First-principles data

According to GGA-PBEsol, a (100) film of Zr2AlSi2 (about 8 Å thick (on the ordered crystal's own axes)) has a length of lattice vector a of 5.586 angstrom, a lattice parameter b of 7.846 angstrom, a mean distance to the closest neighbouring atom of 2.582 angstrom and a thickness between the outermost atoms of 6.207 angstrom.
According to r²SCAN, an antimony substitutional on germanium in monoclinic MnGeO3 in #15 (1-in-8 replacement) (remark: not the ground state) has a length of lattice vector a of 10.10 angstrom, a lattice parameter b of 9.219 angstrom, a lattice parameter c of 5.297 angstrom, a mean distance between the dopant and its 4 nearest neighbours of 2.072 angstrom and a relative change in mean atomic volume of 1.467 %.
According to r²SCAN, Sc4Sb3Te in Cmmm has a length of lattice vector a of 8.325 angstrom, a lattice parameter b of 11.76 angstrom and a lattice parameter c of 4.158 angstrom.
According to GGA-PBEsol, Mn substituting for Ru in SrRuNiO6 in P312 (25% Mn) has a length of lattice vector a of 4.971 angstrom, a lattice parameter c of 5.298 angstrom, a mean distance between the dopant and its 6 nearest neighbours of 1.830 angstrom and a relative change in mean atomic volume of -1.523 %.
At the r²SCAN level, As substituting for O (2-fold site) in Ba5Cr5O14 in P-3m1 (1 in 14) (remark: not the ground state) shows a length of lattice vector a of 5.750 angstrom, a lattice parameter c of 12.61 angstrom, a mean dopant–nearest-neighbour distance of 2.169 angstrom and a relative change in mean atomic volume of 5.947 %.
At the r²SCAN level, tetragonal ThAsS in #129 shows a length of lattice vector a of 4.036 angstrom, a lattice parameter c of 8.331 angstrom, a density of 8.297 g/cm³, a mean distance to the closest neighbouring atom of 2.920 angstrom and a shortest interatomic distance of 2.854 angstrom.
At the r²SCAN level, monoclinic Ba2GeBi2 in #12 shows a length of lattice vector a of 13.08 angstrom, a lattice parameter b of 4.640 angstrom, a lattice parameter c of 13.32 angstrom, a density of 6.760 g/cm³, a mean distance to the closest neighbouring atom of 3.053 angstrom and an interaxial angle β in the conventional cell of 111.5 deg.
At the r²SCAN level, an arsenic substitutional on silicon in orthorhombic Ir2Si in #62 (1-in-8 replacement) shows a length of lattice vector a of 5.303 angstrom, a lattice parameter b of 3.997 angstrom, a lattice parameter c of 7.697 angstrom, a mean distance between the dopant and its 7 nearest neighbours of 2.504 angstrom and a relative change in mean atomic volume of 1.088 %.
According to r²SCAN, a molybdenum substitutional on tungsten (next to 6 Si, 2 Ti and 4 W) in orthorhombic W2Ti3V3Si8 in #25 (1-in-4 replacement) has a length of lattice vector a of 2.982 angstrom, a lattice parameter b of 7.927 angstrom, a lattice parameter c of 9.506 angstrom, a mean distance between the dopant and its 12 nearest neighbours of 2.731 angstrom and a relative change in mean atomic volume of -0.025 %.
In experiments on ZnTe (F-43m), a = 6.104 Å (300 K). At the GGA-PBEsol level, cubic ZnTe shows a length of lattice vector a of 6.066 angstrom.
According to r²SCAN, a titanium substitutional on hafnium in cubic HfMoFe4 in #216 (1-in-4 replacement) (remark: doubtful) has a length of lattice vector a of 6.891 angstrom, a mean distance between the dopant and its 16 nearest neighbours of 2.867 angstrom and a relative change in mean atomic volume of -1.221 %.
Experiment gives Mg3V2O8 (Cmce) a = 6.061, b = 11.44, c = 8.312 Å (powder XRD, on the paper's own axes). At the HSE level, orthorhombic Mg3V2O8 in #64 shows a length of lattice vector a of 6.040 angstrom, a lattice parameter b of 11.43 angstrom and a lattice parameter c of 8.288 angstrom.
According to r²SCAN, a gold substitutional on platinum (11-fold site) in tetragonal MnPt5P in #123 (1-in-20 replacement) has a length of lattice vector a of 3.920 angstrom, a lattice parameter c of 6.945 angstrom, a mean distance between the dopant and its 2 nearest neighbours of 2.579 angstrom and a relative change in mean atomic volume of 0.717 %.
At the r2SCAN+D3(BJ) level, a lutetium substitutional on tellurium in β-GaTe (dopant: Lu, 6.25%) shows a length of lattice vector a of 4.046 angstrom, a lattice parameter c of 16.53 angstrom, a mean distance between the dopant and its 3 nearest neighbours of 2.897 angstrom and a relative change in mean atomic volume of -3.865 %.
According to r²SCAN, trigonal CuPd6AuSn4 in #164 has a length of lattice vector a of 4.547 angstrom and a lattice parameter c of 11.31 angstrom.
At the HSE level, monoclinic BaBiBO4 in #12 shows a length of lattice vector a of 5.153 angstrom, a lattice parameter b of 6.580 angstrom and a lattice parameter c of 7.142 angstrom.
According to r²SCAN, Au substituting for Co in V3Co in Pm-3n (1 in 8) has a length of lattice vector a of 4.646 angstrom, a mean distance between the dopant and its 12 nearest neighbours of 2.671 angstrom and a relative change in mean atomic volume of 1.979 %.
At the r2SCAN+D3(BJ) level, triclinic BaV2F12 in #1 shows a length of lattice vector a of 4.851 angstrom, a lattice parameter b of 5.267 angstrom, a lattice parameter c of 9.701 angstrom, a density of 3.631 g/cm³, a mean distance to the closest neighbouring atom of 1.840 angstrom and an average layer-to-layer distance of 9.415 angstrom.
According to r²SCAN, gallium at a substitutional site in hcp Al in #194 (1-in-48 replacement) has a length of lattice vector a of 2.811 angstrom, a lattice parameter c of 4.688 angstrom, a mean distance between the dopant and its 12 nearest neighbours of 2.839 angstrom and a relative change in mean atomic volume of 0.174 %.
According to r²SCAN, tetragonal Cd2OSe in #122 has a length of lattice vector a of 5.623 angstrom, a lattice parameter c of 11.01 angstrom, a density of 6.103 g/cm³, a mean distance to the closest neighbouring atom of 2.328 angstrom and an average distance between Se and its 4 nearest neighbours of 2.655 angstrom.
At the r²SCAN level, Pd4GeSe8 in I-4m2 shows a length of lattice vector a of 7.498 angstrom and a lattice parameter c of 10.60 angstrom.
At the r²SCAN level, tetragonal Hf6FeNi in #139 shows a length of lattice vector a of 4.493 angstrom, a lattice parameter c of 14.85 angstrom, a density of 13.13 g/cm³, a mean distance to the closest neighbouring atom of 2.828 angstrom and a shortest interatomic distance of 2.736 angstrom.
According to r²SCAN, Ge substituting for Sb (site 3 of 3) in Ga2AlAsSb2 in P2 (1 in 8) has a length of lattice vector a of 5.933 angstrom, a lattice parameter b of 5.945 angstrom, a lattice parameter c of 9.433 angstrom, a mean distance between the dopant and its 4 nearest neighbours of 2.448 angstrom and a relative change in mean atomic volume of -1.866 %.
At the r2SCAN+D3(BJ) level, a lead substitutional on gallium (site 1 of 8) in trigonal Ga8TeSe4S3 in #156 (1-in-24 replacement) shows a length of lattice vector a of 3.764 angstrom, a lattice parameter c of 31.94 angstrom, a mean distance between the dopant and its 4 nearest neighbours of 2.756 angstrom and a relative change in mean atomic volume of 1.712 %.